{"formula": "Ni2SnO4", "sg": "Fd-3m", "xc": "DFT (r2SCAN)", "remark": "not the ground state", "density [g/cm³]": 6.427, "mean distance to the nearest neighbour [Å]": 2.001, "lattice constant a [Å]": 8.528, "mean distance from the Sn site to its 4 nearest neighbours [Å]": 1.977}
{"formula": "cubic CaLaAuZn", "sg": "F-43m", "xc": "MACE-MPA-0 (machine-learned potential)", "energy of formation [eV/atom]": -0.56}
{"formula": "beta-gallium oxide", "sg": "C2/m", "experiment": "electronic permittivity 3.6 (β), refractive index 1.9 (β, approximate, near infrared)", "xc": "r²SCAN+D3(BJ)-ATM", "mean electronic relative permittivity": 3.773, "long-wavelength refractive index (mean over directions)": 1.942}
{"formula": "trigonal CaAg2Te2", "sg": "P-3m1", "xc": "PET-OMAD-S+D3(BJ) (machine-learned potential)", "bulk modulus [GPa]": 55}
{"formula": "trigonal In2GaAl3P6", "sg": "P31m", "xc": "SevenNet-l3i5 (machine-learned potential)", "remark": "without LO-TO splitting", "top optical phonon [cm-1]": 387}
{"formula": "tetragonal LaPt2Cd2", "sg": "I4/mmm", "xc": "DFT (PBEsol)", "remark": "without LO-TO splitting", "top optical phonon [cm-1]": 161}
{"formula": "trigonal RbNaZrF6", "sg": "P312", "xc": "PET-MAD-S 1.6 (machine-learned potential)", "elastic constant C44 [GPa]": 13.43, "Poisson's ratio (Hill average)": 0.310, "longitudinal speed of sound in a polycrystal [km/s]": 3.491, "transverse speed of sound in a polycrystal [km/s]": 1.830, "elastic Debye temperature [K]": 228.1}
{"formula": "Cu2ZnSnSe4", "sg": "I-42m", "experiment": "volume 22.93 Å³/atom (diffraction)", "xc": "DFT (r2SCAN)", "volume [Å³/atom]": 23.1}
{"formula": "rhombohedral Zr2InN", "sg": "R3m", "xc": "DFT (r2SCAN)", "volume [Å³/atom]": 17.5}
{"formula": "Ru7Rh2", "sg": "P-31m", "xc": "DFT (r2SCAN)", "density [g/cm³]": 12.41, "mean distance to the nearest neighbour [Å]": 2.644, "lattice constant a [Å]": 4.634, "lattice constant c [Å]": 6.571, "mean distance from the Ru site to its 12 nearest neighbours [Å]": 2.674}
{"formula": "trigonal CaMg2Sb2", "sg": "P-3m1", "case": "at 2 GPa", "xc": "GW (G₀W₀@PBE)", "theoretical smallest direct gap [eV]": 2.051}
{"formula": "hexagonal LaCuSb", "sg": "P63/mmc", "xc": "DFT (r2SCAN)", "resistivity times mean free path, ρλ (along c) [10⁻¹⁶ Ω m²]": 22.20}
{"formula": "LiSrCuCl5F", "sg": "P1", "xc": "DFT (r2SCAN)", "net moment [μB/atom]": 0.22}
{"formula": "InGaS2", "sg": "I4/mcm", "xc": "MS1", "density of states within about 0.4 eV of the Fermi level [states/eV per atom]": 0.112}
{"formula": "YTi2N3", "sg": "P-3m1", "case": "on the lattice of YZr2N3", "xc": "WC", "density of states within about 0.2 eV of the Fermi level [states/eV per atom]": 0.414}
{"formula": "hexagonal SrHOI", "sg": "P63mc", "case": "-2% (0001) biaxial strain", "xc": "DFT (PBEsol)", "static permittivity": 7.4}
{"formula": "rhombohedral BiAlSb2S6", "sg": "R3m", "xc": "r²SCAN+D3(BJ)", "remark": "without LO-TO splitting", "top optical phonon [cm-1]": 364}
{"formula": "tetragonal Ca2IrH5", "sg": "I4mm", "xc": "DFT (LDA)", "mean electron mass [m_e]": 0.63}
{"formula": "trigonal Pb5CdS6", "sg": "P-3m1", "xc": "DFT (PBEsol)", "remark": "doubtful", "mean electron mass [m_e]": 0.23}
{"formula": "orthorhombic Hf4Sn2Bi5Sb", "sg": "Fmm2", "xc": "BEEF-vdW", "density of states within about 0.4 eV of the Fermi level [states/eV per atom]": 0.456, "energy of mixing from Hf2SnSb3 and Hf2SnBi3 in the P-4m2 structure [meV/atom]": 13.59}
{"formula": "monoclinic W5Mo3", "sg": "Pm", "xc": "EAM (force field)", "lowest optical phonon at the zone centre (negative if imaginary) [cm⁻¹]": 116.5}
{"formula": "rhombohedral YGaCO", "sg": "R-3m", "case": "-4.5% [1-100] uniaxial strain", "xc": "TPSS", "theoretical smallest direct gap [eV]": 1.419}
{"formula": "tetragonal SrTe2", "sg": "I4/mcm", "xc": "hybrid DFT (HSE06)", "theoretical smallest direct gap [eV]": 2.070}
{"formula": "AgCd2InO4", "sg": "I-42m", "xc": "SevenNet-0+D3(BJ) (machine-learned potential)", "bulk modulus [GPa]": 91}
{"formula": "orthorhombic copper germanate", "experiment": "volume 11.98 Å³/atom (diffraction)", "xc": "CHGNet 0.3.0+D3(BJ) (machine-learned potential)", "remark": "not the ground state", "volume [Å³/atom]": 11.8}
{"formula": "HfRuFeAl", "sg": "F-43m", "xc": "DFT (PBEsol)", "elastic constant C12 [GPa]": 136.1, "elastic constant C44 [GPa]": 94.95, "largest spin moment on one atom [μB]": 0.729, "Poisson's ratio (Hill average)": 0.296, "longitudinal speed of sound in a polycrystal [km/s]": 5.468, "transverse speed of sound in a polycrystal [km/s]": 2.945}
{"formula": "trigonal SrLaAg2Si2", "sg": "P-3m1", "xc": "MS-PBEl", "volume [Å³/atom]": 24.6}
{"formula": "orthorhombic Ra3CaO4", "sg": "Cmmm", "xc": "DFT (PBEsol)", "elastic Debye temperature [K]": 246.8}
{"formula": "Cu3NbSe3Te", "sg": "R3m", "xc": "MGGAC", "hole mass (harmonic mean over directions) [m_e]": 0.604}
{"formula": "hexagonal Ti4Mg3", "sg": "P6/mmm", "xc": "DFT (PBEsol)", "remark": "without LO-TO splitting", "top optical phonon [cm-1]": 479}
{"formula": "tetragonal Sc6Ag4AlIn", "sg": "I4/mmm", "case": "in the Sc6Cu4AlIn lattice", "xc": "DFT (r2SCAN)", "theoretical band gap [eV]": 0.00}
{"formula": "cubic TaSi", "sg": "P213", "xc": "LAK", "density of states within about 0.2 eV of the Fermi level [states/eV per atom]": 0.271}